DFT results

Calculations on Fe<sub>8</sub>Rh intermetallic [I4/mmm] with r2SCAN yield a largest local moment of 2.95 Bohr magnetons, a spontaneous magnetization of 2.42 T, a spin polarization ratio at the Fermi energy (absolute value) of 67 % and an energy of the lowest non-ferromagnetic order relative to the ferromagnetic state of 265 meV per magnetic atom.
With r2SCAN, we obtain for Fe<sub>4</sub>Co<sub>5</sub> intermetallic [I4/mmm] a largest local moment of 3.08 Bohr magnetons, a spontaneous magnetization of 2.38 T, a spin polarization ratio at the Fermi energy (absolute value) of 19 % and an energy of the lowest non-ferromagnetic order relative to the ferromagnetic state of 71 meV per magnetic atom.
Calculations on As1 Cs1 Ni1 O4 [R-3] with r²SCAN+U yield a largest local moment of 1.72 Bohr magnetons, a spontaneous magnetization of 0.00 T and an energy of the lowest non-ferromagnetic order relative to the ferromagnetic state of -5 meV per magnetic atom.
Calculations on F19 Fe10 O1 [Amm2] with r²SCAN+U yield a largest local moment of 3.95 Bohr magnetons, a spontaneous magnetization of 0.03 T and an energy of the lowest non-ferromagnetic order relative to the ferromagnetic state of -37 meV per magnetic atom.
With r2SCAN, we obtain for La3Mg4Si4 [Immm] a largest local moment of 0.13 Bohr magnetons, a spontaneous magnetization of 0.05 T, a spin polarization ratio at the Fermi energy (absolute value) of 2 % and an energy of the lowest non-ferromagnetic order relative to the ferromagnetic state of 8 meV per magnetic atom.
With r²SCAN+rVV10, we obtain for the scandium telluride Sc<sub>5</sub>Te<sub>4</sub> [I4/m] (remark: the magnetic order is undecided) a largest local moment of 0.64 Bohr magnetons, a spontaneous magnetization of 0.21 T, a spin polarization ratio at the Fermi energy (absolute value) of 30 % and an energy of the lowest non-ferromagnetic order relative to the ferromagnetic state of 4 meV per magnetic atom.
With r2SCAN, we obtain for hexagonal iron germanide [P6/mmm] (remark: the magnetic order is undecided) a largest local moment of 2.34 Bohr magnetons, a spontaneous magnetization of 0.00 T, a spin polarization ratio at the Fermi energy (absolute value) of 0.00 % and an energy of the lowest non-ferromagnetic order relative to the ferromagnetic state of -1 meV per magnetic atom. When it is measured, the ordered moment is 1.7 μB (hexagonal, for Fe, neutron diffraction). When FeGe (cubic B20, P213) is measured, the saturation moment per atom is 0.5 μB.
Calculations on HfNi<sub>5</sub> intermetallic [F-43m] with r²SCAN+rVV10 yield a largest local moment of 0.63 Bohr magnetons, a spontaneous magnetization of 0.24 T, a spin polarization ratio at the Fermi energy (absolute value) of 57 % and an energy of the lowest non-ferromagnetic order relative to the ferromagnetic state of 51 meV per magnetic atom.
Calculations on the lithium molybdenum oxide Li<sub>4</sub>Mo<sub>3</sub>O<sub>8</sub> [C2] with r²SCAN+U yield a largest local moment of 1.06 Bohr magnetons and a spontaneous magnetization of 0.00 T.
With r²SCAN+U, we obtain for Na3NiO3 [P-1] a largest local moment of 1.84 Bohr magnetons, a spontaneous magnetization of 0.00 T and an energy of the lowest non-ferromagnetic order relative to the ferromagnetic state of -2 meV per magnetic atom.
Calculations on Ti<sub>3</sub>Bi intermetallic [Cmcm] with r2SCAN yield a largest local moment of 0.79 Bohr magnetons, a spontaneous magnetization of 0.00 T, a spin polarization ratio at the Fermi energy (absolute value) of 0.00 % and an energy of the lowest non-ferromagnetic order relative to the ferromagnetic state of -31 meV per magnetic atom.
With r2SCAN, we obtain for the niobium chromium silicide Nb<sub>4</sub>CrSi<sub>3</sub> [I4/mcm] a largest local moment of 2.49 Bohr magnetons, a spontaneous magnetization of 0.00 T, a spin polarization ratio at the Fermi energy (absolute value) of 0.00 % and an energy of the lowest non-ferromagnetic order relative to the ferromagnetic state of -288 meV per magnetic atom.
With r2SCAN, we obtain for Nd2Mn3Cu9As7 [P-6] (remark: 4f moments left out; the magnetic order is undecided) a largest local moment of 4.12 Bohr magnetons, a spontaneous magnetization of 0.17 T, a spin polarization ratio at the Fermi energy (absolute value) of 6 % and an energy of the lowest non-ferromagnetic order relative to the ferromagnetic state of -108 meV per magnetic atom.
Calculations on ScZr<sub>2</sub>In intermetallic [I4/mmm] with r2SCAN yield a largest local moment of 0.26 Bohr magnetons, a spontaneous magnetization of 0.00 T, a spin polarization ratio at the Fermi energy (absolute value) of 0.00 % and an energy of the lowest non-ferromagnetic order relative to the ferromagnetic state of -14 meV per magnetic atom.
With r2SCAN, we obtain for the barium ruthenium oxide Ba<sub>3</sub>RuO<sub>6</sub> [P2<sub>1</sub>/c] a largest local moment of 1.05 Bohr magnetons, a spontaneous magnetization of 0.00 T and an energy of the lowest non-ferromagnetic order relative to the ferromagnetic state of -1 meV per magnetic atom.
Calculations on the zinc cobalt oxide Zn<sub>2</sub>Co<sub>3</sub>O<sub>8</sub> [P6<sub>3</sub>mc] with r2SCAN (remark: the magnetic order is undecided) yield a largest local moment of 0.66 Bohr magnetons, a spontaneous magnetization of 0.27 T and an energy of the lowest non-ferromagnetic order relative to the ferromagnetic state of 0.0 meV per magnetic atom.
With r²SCAN+U, we obtain for Cs2 Fe2 Mo6 O24 Zr1 [P-1] a largest local moment of 4.03 Bohr magnetons, a spontaneous magnetization of 0.00 T and an energy of the lowest non-ferromagnetic order relative to the ferromagnetic state of -3 meV per magnetic atom.
Calculations on the indium rhenium oxide In<sub>6</sub>ReO<sub>12</sub> [R-3] with r2SCAN yield a largest local moment of 0.43 Bohr magnetons, a spontaneous magnetization of 0.00 T and an energy of the lowest non-ferromagnetic order relative to the ferromagnetic state of -1 meV per magnetic atom.
With r²SCAN+U, we obtain for the nickel cobalt vanadium oxide NiCoV<sub>4</sub>O<sub>12</sub> [C2] (remark: the magnetic order is undecided) a largest local moment of 2.59 Bohr magnetons, a spontaneous magnetization of 0.24 T and an energy of the lowest non-ferromagnetic order relative to the ferromagnetic state of 0.0 meV per magnetic atom.
Calculations on olivine Mn<sub>2</sub>GeS<sub>4</sub> with r2SCAN yield a largest local moment of 4.34 Bohr magnetons, a spontaneous magnetization of 0.00 T and an energy of the lowest non-ferromagnetic order relative to the ferromagnetic state of -65 meV per magnetic atom. Experimentally, it has an ordered moment of 4.7 μB (orthorhombic, for Mn, 4.2 K).
Calculations on the barium copper oxide Ba<sub>3</sub>Cu<sub>2</sub>O<sub>5</sub> [Immm] with r2SCAN yield a largest local moment of 0.44 Bohr magnetons, a spontaneous magnetization of 0.00 T and an energy of the lowest non-ferromagnetic order relative to the ferromagnetic state of -70 meV per magnetic atom.
Calculations on the manganese palladium indium antimonide Mn<sub>2</sub>Pd<sub>4</sub>InSb [P4/mmm] with r2SCAN yield a largest local moment of 4.24 Bohr magnetons, a spontaneous magnetization of 0.79 T and a spin polarization ratio at the Fermi energy (absolute value) of 12 %.
Calculations on HfTi4Bi4 [I4/m] with r2SCAN yield a largest local moment of 0.88 Bohr magnetons, a spontaneous magnetization of 0.24 T, a spin polarization ratio at the Fermi energy (absolute value) of 38 % and an energy of the lowest non-ferromagnetic order relative to the ferromagnetic state of 7 meV per magnetic atom.
Calculations on ZrTi2 [P6/mmm] with r2SCAN yield a largest local moment of 0.77 Bohr magnetons, a spontaneous magnetization of 0.00 T, a spin polarization ratio at the Fermi energy (absolute value) of 0.00 % and an energy of the lowest non-ferromagnetic order relative to the ferromagnetic state of -16 meV per magnetic atom.